DFT results

Calculations on Sc3Ta3Al2N2 in Amm2 (+2% uniaxial strain along [100]) with MACE-MPA-0 (machine-learned potential) yield a volume of 16.0 Å³ per atom.
With LAK, we obtain for Pb<sub>5</sub>CdTe<sub>6</sub> in C2/m a volume of 36.3 Å³ per atom.
With GGA-PBEsol, we obtain for CrMoN2 in Cm (+2.4% biaxial strain in the (100) plane) a volume of 9.2 Å³ per atom.
Calculations on MnAuSi in Cm with GGA-PBE yield a volume of 15.1 Å³ per atom.
Calculations on ordered Ge<sub>0.25</sub>Sn<sub>0.75</sub>O<sub>2</sub> in C2/m with r²SCAN yield a volume of 11.4 Å³ per atom.
When InP (F-43m) is measured, the volume is 25.41 Å³/atom (diffraction). With PET-OMat-S (machine-learned potential), we obtain for indium phosphide (InP) in R-3m a volume of 26.6 Å³ per atom.
With WC, we obtain for ordered W<sub>0.5</sub>Mo<sub>0.5</sub>S<sub>3</sub> in P4mm a volume of 28.8 Å³ per atom.
Calculations on HfZrTiN<sub>3</sub> in C2/c with MACE-MPA-0 (machine-learned potential) yield a volume of 11.3 Å³ per atom.